| Formula | Space group | Case | Theory | Result | experiment |
|---|---|---|---|---|---|
| cubic magnesium stannide | - | pressure: 1 GPa | PET-OMAD-S (machine-learned potential) | arithmetic mean of the Voigt and Reuss shear moduli 22.52 GPa; Young's modulus (Voigt–Reuss–Hill average) 58.13 GPa; C11 71.81 GPa; C12 33.52 GPa; C44 25.10 GPa; ν_VRH 0.291 | Mg2Sn (Fm-3m) at ambient pressure: shear modulus = 34.2 GPa (single crystal, isotropic average of measured single-crystal elastic constants), C11 = 82.4 GPa, C12 = 20.8 GPa (300 K), C44 = 36.6 GPa (300 K) |
| trigonal ZrSiC₂ | P3m1 | +1.2% uniaxial deformation along [11-20] | GGA-PBEsol | arithmetic mean of the Voigt and Reuss shear moduli 53.26 GPa; Young's modulus (Voigt–Reuss–Hill average) 144.0 GPa; strain energy per atom 1.044 meV atom⁻¹; uniaxial stress σ (positive in tension) 2.155 GPa; ν_VRH 0.352 | - |
| Ta2WCu | P4/mmm | - | MACE-MPA-0 (machine-learned potential) | arithmetic mean of the Voigt and Reuss shear moduli 77.55 GPa; Young's modulus (Voigt–Reuss–Hill average) 207.8 GPa; C11 329.2 GPa; C12 183.4 GPa; C13 161.3 GPa; C33 288.4 GPa | - |
| orthorhombic ordered KLiTe₀.₅S₀.₅ | Imma | - | LDA | arithmetic mean of the Voigt and Reuss shear moduli 15.06 GPa; Young's modulus (Voigt–Reuss–Hill average) 38.04 GPa; max. Γ phonon freq. (computed cell) 394.0 cm-1; E_mix (ref. KLiTe and KLiS, both P4/nmm) 31.21 meV atom⁻¹; ν_VRH 0.263; polycrystalline longitudinal sound velocity 4.013 km/s | - |